Crystal  Symmetry  System  observed  Functional  Remark  Atomic volume [Å^3/atom]
Zn4RhCoMn2  P4/mmm, No. 123  (2,2) superlattice  -  r2SCAN meta-GGA  -  13.4
Hf2Ti2In2AlGa  Pmm2  1 + 1 superlattice  -  r2SCAN+SOC  -  18.6
3R-tantalum disulphide  R3m, No. 160  -  TaS2 (Fmm2): volume = 35.06 Å³/atom (diffraction)  rVV10  -  20.0
LiCoIrSi  F-43m  1 + 1 superlattice  -  DFT-LDA  -  10.8
Cr2Mn3Al  P4/mmm  -  -  SOGGA  -  11.0
Pd4Mn4Co2PtFe  P1, No. 1  (2,2) superlattice  -  DFT (PBEsol)  not the ground state  13.5
Ni2CoMn  P4/mmm, No. 123  -  -  TM  -  10.8
PdTeSe  P3m1, No. 156  (3,3) superlattice  -  r2SCAN+D3(BJ)+SOC  -  22.0
Ba2KCsSb2  P-6m2, No. 187  (2,2) superlattice  -  r2SCAN meta-GGA  -  40.9
PdPtSi  P4/nmm  1 + 1 superlattice  -  PET-OMat-S (machine-learned potential)  -  15.7
AuCsSeS  P2/m, No. 10  (4,4) superlattice  -  DFT (PBEsol)  -  30.0
Ag4FeHf  F-43m, No. 216  -  -  HSE06 hybrid DFT  -  18.4